DFT results

Within MACE-MPA-0 (machine-learned potential), YInN$_2$ in P3m1 is found to have a bulk modulus B$_0$ of 111 GPa.
Within PBEsol, ordered Cd$_{0.5}$Hg$_{0.5}$Se in P-4m2 is found to have a bulk modulus B$_0$ of 52 GPa.
Within PET-OMAD-S (machine-learned potential), rock-salt ScP in Fm-3m is found to have a bulk modulus B$_0$ of 101 GPa.
PdSe in P42/mmc was studied in PBEsol, where its bulk modulus B$_0$ equals 83 GPa.
ZrTaCN in P4/mmm was studied in PBEsol, where its bulk modulus B$_0$ equals 303 GPa.
Within PET-OMAD-S (machine-learned potential), Ti$_2$RuMo in P4/mmm is found to have a bulk modulus B$_0$ of 185 GPa.
TiAg$_2$In in Fm-3m was studied in PET-OMAD-S (machine-learned potential), where its bulk modulus B$_0$ equals 109 GPa.
ordered Zn$_{0.75}$Cd$_{0.25}$S in P-43m was studied in PBEsol, where its bulk modulus B$_0$ equals 74 GPa.
Experiment gives CaSe (Fm-3m) at ambient pressure a bulk modulus of 51 GPa (equation of state). rock-salt CaSe in Fm-3m (at 2 GPa) was studied in PET-OMAD-S (machine-learned potential), where its bulk modulus B$_0$ equals 59 GPa.
In$_3$P$_2$As in I-4m2 was studied in PET-OMAD-S (machine-learned potential), where its bulk modulus B$_0$ equals 61 GPa.
Measurements on NaH (Fm-3m) find a bulk modulus of 19 GPa (NaCl). Within PBEsol, NaH in Fm-3m is found to have a bulk modulus B$_0$ of 24 GPa.
ordered Na$_{0.25}$Li$_{1.75}$Se in P-43m was studied in PET-OMat-S (machine-learned potential), where its bulk modulus B$_0$ equals 32 GPa.
MgAg$_2$In in Fm-3m was studied in PET-OMAD-S (machine-learned potential), where its bulk modulus B$_0$ equals 76 GPa.
MgGeO$_2$ in R-3m was studied in SevenNet-l3i5 (machine-learned potential), where its bulk modulus B$_0$ equals 186 GPa.
Within PBEsol, B2 RhAl in Pm-3m is found to have a bulk modulus B$_0$ of 213 GPa.
Sr$_3$MgO$_4$ in Pm-3m was studied in PBEsol+D3(BJ), where its bulk modulus B$_0$ equals 108 GPa.
Within PBEsol, ordered Ge$_{0.5}$Si$_{0.5}$C in R3m is found to have a bulk modulus B$_0$ of 182 GPa.
Within PBEsol, Sc$_2$GaN$_3$ in I4/mmm is found to have a bulk modulus B$_0$ of 211 GPa.
Within PBEsol, rocksalt SnAs in Fm-3m is found to have a bulk modulus B$_0$ of 74 GPa.
Ti2Li in P63/mmc was studied in PBEsol, where its bulk modulus B$_0$ equals 74 GPa.
In the lab, VB2 (P6/mmm) shows a bulk modulus of 322 GPa. Within PBEsol, AlB2-type VB2 in P6/mmm is found to have a bulk modulus B$_0$ of 300 GPa.
As measured, CuAl2 (I4/mcm) has a bulk modulus of 117 GPa (powder, equation of state fit). Within PET-OMAD-S (machine-learned potential), fluorite-type CuAl2 in Fm-3m is found to have a bulk modulus B$_0$ of 99 GPa.
In the lab, InP (F-43m) at ambient pressure shows a bulk modulus of 71 GPa (from measured elastic constants). InP (under 6 GPa) was studied in PBEsol, where its bulk modulus B$_0$ equals 94 GPa.
NbMo$_2$ in P-3m1 was studied in PET-OMAD-S (machine-learned potential), where its bulk modulus B$_0$ equals 224 GPa.
WGeC$_2$ in R3m was studied in PBEsol, where its bulk modulus B$_0$ equals 204 GPa.
Within PET-OMAD-S (machine-learned potential), ordered AlAs$_{0.5}$P$_{0.5}$ in P-4m2 is found to have a bulk modulus B$_0$ of 76 GPa.
Within PBEsol, ScAu2 in I4/mmm is found to have a bulk modulus B$_0$ of 139 GPa.
Experimentally, MgSe (Fm-3m) has a bulk modulus of 62.8 GPa (powder, energy-dispersive X-ray diffraction under pressure). MgSe in Cmc2$_1$ was studied in PET-OMAD-S (machine-learned potential), where its bulk modulus B$_0$ equals 49 GPa.
Within PBE+D3(BJ), ZnSiN$_2$ in R3m ((0001) biaxial strain, ε = +0.75%) is found to have a bulk modulus B$_0$ of 171 GPa.
In the lab, LiI (Fm-3m) shows a bulk modulus of 17.1 GPa (ultrasonics). NaCl-type LiI was studied in LDA, where its bulk modulus B$_0$ equals 26 GPa.
SnSi$_5$ in I-4m2 was studied in PBE, where its bulk modulus B$_0$ equals 76 GPa.
In experiments on SiC (phase not stated), the bulk modulus is 210 GPa (polycrystal, 298 K). Within PBE+D3(BJ), SiC in Cmmm is found to have a bulk modulus B$_0$ of 119 GPa.